Computed values

| compound | space group | system | functional | remark | result | measured |
|---|---|---|---|---|---|---|
| cubic tungsten(IV) telluride (WTe₂) | Pa3̄, No. 205 | - | GGA-PBEsol | - | mass density 10.16 g/cc; mean NN distance 2.712 Å; a-axis lattice constant 6.595 Å; average distance from the W site to its 6 nearest neighbors 2.712 Å | WTe2 (orthorhombic, Pmn21): density = 9.43 g/cm³ (298 K) |
| rhombohedral ordered InGa₀.₅Al₀.₅S₃ | R3, No. 146 | - | MACE-MPA-0 (machine-learned potential) | without LO-TO splitting | highest Γ-point phonon frequency 328 cm^-1 | - |
| PtCoPd | P3m1 | on the lattice of FeCoPd | GGA-PBE | - | N(E) within ~0.2 eV of EF 1.024 states/eV per atom; Fermi-surface average of vF 3.831 10⁵ m/s; spin polarization around the Fermi energy -60.06 %; largest on-site spin moment 1.922 Bohr magnetons | - |
| rhombohedral ordered W₀.₈Mo₀.₂ | R3̄m, No. 166 | -1% biaxial strain in the (0001) plane | GGA-PBEsol | without LO-TO splitting | highest Γ-point phonon frequency 239 cm^-1 | - |
| aluminium nitride (AlN) | - | - | HSE03 | - | calculated bandgap 5.31 eV | band gap = 6.0 eV (direct) |
| orthorhombic TaW₅ | Cmmm, No. 65 | - | PBE+rVV10L | - | N(E) within ~0.2 eV of EF 0.383 states/eV per atom | - |
| rhombohedral ordered ZnSn₀.₅Si₀.₅O₃ | R3, No. 146 | +1.2% biaxial strain in the (0001) plane | GGA-PBEsol | - | cell volume per atom 10.3 Å³/atom | - |
| AgIn | C2/m | - | r²SCAN | - | a-axis lattice constant 5.112 Å; cell parameter along the b axis 3.561 Å; unit-cell parameter c 4.920 Å; mass density 8.808 g/cc; mean NN distance 2.864 Å; β (conventional cell) 110.4 ° | - |
| InAlN2 | Cm | - | GGA-PBEsol | - | calculated bandgap 1.10 eV | Al0.5In0.5N (alloy, wurtzite, P63mc): optical gap = 2.56 eV (film, sputtered on sapphire, degenerate n-type 10^20-10^21 cm-3, Burstein-Moss shifted) |
| Nb3V3Fe2 | R3m | - | r2SCAN+rVV10 | - | cell volume per atom 14.0 Å³/atom | - |
| SnWO5 | Pmn21 | - | HSE06@PBE | - | calculated bandgap 2.66 eV | - |
| wurtzite boron nitride | - | +1.2% biaxial strain in the (0001) plane | PET-OMAD-S (machine-learned potential) | - | lowest optical-branch frequency at the BZ center (negative for an imaginary mode) 437.4 cm^-1 | - |
| rhombohedral ScBi₂AlO₆ | R3, No. 146 | - | MACE-MPA-0 (machine-learned potential) | doubtful: it relaxed to a cell whose proportions differ from the given one's by over 8% | stiffness matrix element C44 4.88 GPa; Voigt-Reuss-Hill Poisson ratio ν_VRH 0.223 | - |
| cubic ordered Mg₀.₇₅Zn₀.₂₅O | Pm3̄m, No. 221 | - | HSE06@PBE | - | calculated minimum direct energy gap 4.866 eV | - |
| L10 NiFe | P4/mmm | -1.5% uniaxial strain along [001] | CHGNet 0.3.0 (machine-learned potential) | - | cell volume per atom 11.2 Å³/atom | unstrained NiFe (P4/mmm): volume = 11.49 Å³/atom (diffraction) |
| In₃Al₂GaSe₄Te₂ | - | two-dimensional crystal, +1.5% uniaxial strain along a shortest lattice vector | GGA-PBEsol | - | direction-averaged hole mass mh (harmonic mean) 0.293 mₑ; total energy per atom referenced to zero strain 1.226 meV atom⁻¹; uniaxial stress (tension positive) 0.792 N/m | - |
| TaNb3N4 | Pmm2 | - | GGA-PBE | - | a-axis lattice constant 2.911 Å; cell parameter along the b axis 2.913 Å; unit-cell parameter c 10.32 Å; mass density 9.783 g/cc; mean NN distance 2.225 Å; minimum first-shell distance around Ta 2.219 Å | - |
| trigonal TiTa₄NbC₆ | P3m1, No. 156 | +0.8% uniaxial strain along [0001] | GGA-PBEsol | - | average lateral strain -0.198 % | - |
| tetragonal Fe₃PtCo₄ | P4/mmm, No. 123 | - | EAM (force field) | - | arithmetic mean of the Voigt and Reuss shear moduli 76.70 GPa; Hill-averaged Young's modulus 205.7 GPa; stiffness matrix element C11 261.3 GPa; stiffness matrix element C12 193.8 GPa; stiffness matrix element C13 194.2 GPa; stiffness matrix element C33 255.5 GPa | - |
| ordered AlTe₀.₂₅Se₀.₅S₀.₂₅ | - | two-dimensional crystal, +3% biaxial strain in its plane | DFT-LDA | without LO-TO splitting | highest Γ-point phonon frequency 449 cm^-1 | - |
| tetragonal Tl₂SbBi | P4/mmm, No. 123 | - | r²SCAN | - | N(E) within ~0.2 eV of EF 0.471 states/eV per atom; Fermi-surface average of vF 6.743 10⁵ m/s | - |
| trigonal BaSnCO | P3m1, No. 156 | - | rev-vdW-DF2 | without LO-TO splitting | highest Γ-point phonon frequency 474 cm^-1 | - |
| ZrTi3Si2Ge2 | Pmm2 | - | WC | - | enthalpy of formation -0.56 eV atom⁻¹ | - |
| HfTi3Si4 | Pmmm | - | GGA-PBE | - | N(E) within ~0.2 eV of EF 0.577 states/eV per atom | - |
| rhombohedral ordered In₀.₅GaAl₀.₅O₃ | R3, No. 146 | - | GGA-PBE | doubtful: it includes the strain energy of another functional's geometry | enthalpy of formation -1.95 eV atom⁻¹ | - |
| rhombohedral SrAl₂TiO₆ | R32, No. 155 | - | PBE0 | - | calculated minimum direct energy gap 3.992 eV | - |
| tetragonal Al₃As₂Sb | I4̄m2, No. 119 | - | PET-OMat-S+D3(BJ) (machine-learned potential) | - | cell volume per atom 24.8 Å³/atom | - |
| monoclinic ordered MnS₀.₅Se₀.₅ | C2/m, No. 12 | -0.8% uniaxial strain along [001] | GGA-PBEsol | doubtful: the gap is so narrow that the bands may be inverted | effective mass of electrons 0.77 mₑ | - |
| hexagonal lanthanum(III) iodide (LaI₃) | P6₃/m, No. 176 | - | GGA-PBEsol | - | calculated minimum direct energy gap 2.226 eV | - |
| rhombohedral Hg₂PBr | R3m, No. 160 | - | SevenNet-0 (machine-learned potential) | doubtful: it includes the strain energy of another functional's geometry | enthalpy of formation -0.14 eV atom⁻¹ | - |
| B2 iron monoaluminide | - | +1.2% biaxial strain in the (001) plane | CHGNet 0.3.0 (machine-learned potential) | - | cell volume per atom 11.9 Å³/atom | unstrained FeAl (Pm-3m): volume = 12.32 Å³/atom (diffraction) |
| cubic MgAg₆Cl₈ | Fm3̄m, No. 225 | -0.8% biaxial strain in the (110) plane | PET-OMAD-S (machine-learned potential) | - | total energy per atom referenced to zero strain 0.353 meV atom⁻¹; average in-plane stress (tensile positive) -0.348 GPa | - |